At the PBE level, rock-salt BaS (space group Fm-3m) (+2% biaxial strain in the (001) plane) shows a direction-averaged hole mass mh (harmonic mean) of 0.595 m_e, an E_strain of 7.839 meV atom⁻¹ and an average in-plane stress (tensile positive) of 1.744 GPa.
According to PBE, hexagonal close-packed lithium metal (-3% uniaxial deformation along [0001]) has a calculated energy band gap of 0.0 eV. Experimentally, unstrained Li (bcc, Im-3m) has a band gap of 0 eV (a metal, no gap).
At the vdW-DF level, antifluorite lithium telluride (+2.4% uniaxial deformation along [111], cell otherwise fixed) shows a calculated energy band gap of 3.1 eV.
According to PBEsol, calcium zinc phosphide (CaZn2P2) (space group #164) (20 GPa) (remark: without LO-TO splitting) has a highest phonon wavenumber at q = 0 (without LO–TO splitting) of 377 cm-1.
According to PBEsol, rutile stannic oxide (space group #136) (3 GPa) has a calculated energy band gap of 1.0 eV. Experiment gives SnO2 (rutile, P42/mnm) at ambient pressure a band gap of 3.7 eV (0 K).
According to PBE, molybdenum germanide (Mo3Ge) (space group #223) (fixed V3Ge cell) has a calculated energy band gap of 0.0 eV. Experiment gives unstrained Mo3Ge (Pm-3n) a band gap of 0 eV (a metal, no gap).
According to PBEsol, AuCuIn (space group F-43m) has a calculated energy band gap of 0.0 eV.
At the r2SCAN level, AsInNSb (space group #156) (fixed InGaNAs cell) shows a density of states N(E) averaged over approximately EF ± 0.2 eV of 0.271 states/eV per atom.
At the PBEsol level, gamma''-NbNi3 (space group #139) (remark: without LO-TO splitting) shows a highest phonon wavenumber at q = 0 (without LO–TO splitting) of 245 cm-1.
According to PBE+D3(BJ), rock-salt AgBr (space group Fm-3m) (at 8 GPa) has a volume of 21 Å³ per atom. Measurements on AgBr (Fm-3m) at ambient pressure find a volume of 24.07 Å³/atom (diffraction).
According to PBEsol, tantalum molybdenum nitride (TaMoN2) (space group #187) has a volume of 10 Å³ per atom.
According to PBEsol, alpha-magnesium bismuthide (space group #164) has a compression modulus of 40 GPa. Experiment gives it a bulk modulus of 37 GPa (trigonal CaAl2Si2-type, 300 K, equation of state fit to powder XRD).